Calculated properties

AlPO4 in P6222 / DFT-r2SCAN / formation energy per atom -2.85 eV/atom [observed: AlPO4 (phase not stated): formation enthalpy = -1733.8 kJ/mol (single crystal, 298 K)]
Heusler Co<sub>2</sub>TaGa / DFT-r2SCAN / formation energy per atom -0.37 eV/atom
WAl in No. 221 / DFT-r2SCAN / formation energy per atom 0.36 eV/atom
MgNi<sub>4</sub>Ga<sub>3</sub> in No. 166 / DFT-r2SCAN / formation energy per atom -0.35 eV/atom
chalcopyrite zinc silicon arsenide / r2SCAN+rVV10 / formation energy per atom -0.27 eV/atom [observed: formation enthalpy = -92.9 kJ/mol]
Sr<sub>2</sub>MgNi<sub>16</sub> in No. 160 / DFT-r2SCAN / formation energy per atom 0.00 eV/atom
Nb5Al in Cmmm / DFT-r2SCAN / formation energy per atom -0.13 eV/atom
Ti2NbB4 in Immm / DFT-r2SCAN / formation energy per atom -0.95 eV/atom
PdCrO<sub>2</sub> in No. 166 / DFT-r2SCAN / formation energy per atom -1.69 eV/atom
CsCl-type TiCo, NM calculation / DFT-r2SCAN / formation energy per atom -0.25 eV/atom [observed: TiCo (Pm-3m): formation enthalpy = -0.428 eV/atom (298 K, direct synthesis calorimetry)]
TiMo in No. 221 / DFT-r2SCAN / formation energy per atom 0.00 eV/atom
Zn<sub>2</sub>GeS<sub>4</sub> in No. 82 / DFT-r2SCAN / formation energy per atom -0.71 eV/atom
ZrRhGa in P-62m / DFT-r2SCAN / formation energy per atom -0.90 eV/atom
La<sub>3</sub>Ni<sub>2</sub>B<sub>2</sub>N<sub>3</sub> in No. 139 / DFT-r2SCAN / formation energy per atom -1.15 eV/atom
Ga<sub>4</sub>BiAs<sub>3</sub> in No. 215 / r2SCAN+rVV10 / formation energy per atom -0.27 eV/atom
CaO in Pm-3m / r2SCAN+rVV10 / formation energy per atom -2.82 eV/atom [observed: CaO (Fm-3m): formation enthalpy = -635.09 kJ/mol, or -3.2911 eV/atom]
Y<sub>2</sub>ZrN<sub>3</sub> in No. 12 / DFT-r2SCAN / formation energy per atom -1.97 eV/atom
La<sub>4</sub>Ni<sub>2</sub>InB<sub>6</sub> in No. 166 / DFT-r2SCAN / formation energy per atom -0.53 eV/atom
K<sub>2</sub>HfO<sub>3</sub> in No. 62 / DFT-r2SCAN / formation energy per atom -2.74 eV/atom
Ba<sub>2</sub>CaP<sub>2</sub> in No. 14 / r2SCAN+rVV10 / formation energy per atom -1.31 eV/atom
Hf2Se in P63/mmc / DFT-r2SCAN / formation energy per atom -0.93 eV/atom
Hf<sub>2</sub>TcIn in No. 225 / DFT-r2SCAN / formation energy per atom -0.27 eV/atom
Zn(C3H2O2N3)(HCO2) in Pca21 / DFT-r2SCAN / formation energy per atom -0.41 eV/atom
BaUSi<sub>2</sub>O<sub>8</sub> in No. 63 / DFT-r2SCAN / formation energy per atom -3.23 eV/atom